Computed values

spinel MgSc2Se4 (space group Fd-3m, #227) / PBE / direction-averaged hole mass mh (harmonic mean): 0.418 mₑ
KGeAsCl2 (space group P-6m2) / LDA / density of electronic states g(E) within roughly 0.2 eV on either side of the Fermi level: 1.158 states/eV per atom
Al5C3N (space group P63/mmc, #194), -2% uniaxial strain along [0001] / PBE+D3 / calculated Eg^dir: 2.017 eV
Zn3B2Ge3C2 (space group P-6m2, #187) / PET-OMat-S (machine-learned potential) / compression modulus: 101 GPa
Sr2ZrTiO6 (space group I4/m, #87) / HSE06 / calculated Eg^dir: 4.277 eV
La2MnFeO6 (space group P4/mmm) / SevenNet-l3i5 (machine-learned potential) / lowest q = 0 optical phonon frequency ν_opt (minus sign if imaginary): -68.85 1/cm
ScTaO4 (space group P-4m2, #115) / LDA (remark: doubtful) / electron effective mass m*: 0.62 mₑ
TiB (space group Pnma, #62), -1.6% biaxial strain in the (001) plane / PET-OMAD-S (machine-learned potential) / strain energy Es: 7.792 meV per atom / average in-plane normal stress (+ tensile, − compressive): -7.663 GPa
Al3PAs2 (space group Imm2, #44) / revPBE (remark: doubtful) / electron effective mass m*: 0.33 mₑ
FeCoMnNi (space group Pmmm, #47), on the lattice of FeCoPdNi / WC / net magnetic moment μ: 1.62 Bohr magnetons per atom [observed: unstrained FeCoMnNi (fcc, Fm-3m): saturation moment per atom 0.19 μB (as-cast, not at 0 K)]
osbornite (TiN), +1.5% uniaxial strain along [111] / PBEsol / a-axis length: 4.215 Å / calculated density: 5.491 g cm⁻³ / average nearest-neighbor distance: 2.107 Å / shortest Ti–neighbor distance in the first coordination shell: 2.107 Å / longest Ti bond length in the first coordination shell: 2.107 Å / mean transverse normal strain: -0.378 % [observed: unstrained TiN (Fm-3m): a = 4.244 Å; unstrained TiN (cubic, Fm-3m): density 5.4 g/cm³ (293 K)]
Fe3NiB2 (space group Cmcm, #63) / LDA (remark: doubtful: it includes the strain energy of another functional's geometry) / formation enthalpy: -0.30 eV atom⁻¹
C15 YAl2, -0.5% biaxial strain in the (001) plane / PBE / calculated density: 3.920 g cm⁻³ / average nearest-neighbor distance: 2.930 Å / shortest Al–neighbor distance in the first coordination shell: 2.770 Å / longest Al bond length in the first coordination shell: 2.780 Å / lattice strain perpendicular to the (001) planes: 0.197 % [observed: unstrained YAl2 (Fd-3m): density 3.933 g/cm³ (X-ray density)]
CoIr2 (space group P-3m1, #164), +2% biaxial strain in the (0001) plane / PBE / net magnetic moment μ: 0.54 Bohr magnetons per atom
4H-SiC (space group P63mc, #186) / CHGNet 0.3.0 (machine-learned potential) / volume: 10.5 Å^3/atom [observed: SiC (R3m): volume 10.33 Å³/atom (diffraction)]
Ge7Si (space group P3m1), -0.75% uniaxial strain along [11-20] / PBEsol / lowest q = 0 optical phonon frequency ν_opt (minus sign if imaginary): 48.03 1/cm
Na3Li3MnO4 (space group P63mc, #186) / PBE+U / net magnetic moment μ: 0.46 Bohr magnetons per atom
WMoSe2Te2 (space group P3m1), -1% biaxial strain in the (0001) plane / optB88-vdW (remark: doubtful: the k-points may have missed a band edge, or a crossing of bands) / calculated E_gap: 0.78 eV
IrPt (space group R-3m) / r²SCAN / density of electronic states g(E) within roughly 0.4 eV on either side of the Fermi level: 1.182 states/eV per atom
SnAl2GeO6 (space group R3) / PBE+D3(BJ) / direction-averaged hole mass mh (harmonic mean): 1.611 mₑ
tetragonal PbTiO3 / r²SCAN / a-axis length: 3.867 Å / calculated density: 7.711 g cm⁻³ / average nearest-neighbor distance: 1.994 Å [observed: a = 3.905, c = 4.152 Å (tetragonal, 298 K), density 7.94 g/cm³]
TiWO5 (space group Amm2, #38) / PBEsol / density of electronic states g(E) within roughly 0.2 eV on either side of the Fermi level: 0.086 states/eV per atom
FePS3 (space group C2/m, #12), +2.25% biaxial strain in the (001) plane, other dimensions held / rVV10 / average nearest-neighbor distance: 2.170 Å / shortest Fe–neighbor distance in the first coordination shell: 2.553 Å / longest Fe bond length in the first coordination shell: 2.582 Å
BiNiO3 (space group R3c, #161), -0.8% biaxial strain in the (0001) plane / PBEsol / density of electronic states g(E) within roughly 0.2 eV on either side of the Fermi level: 0.477 states/eV per atom / strain energy Es: 1.478 meV per atom / average in-plane normal stress (+ tensile, − compressive): -2.447 GPa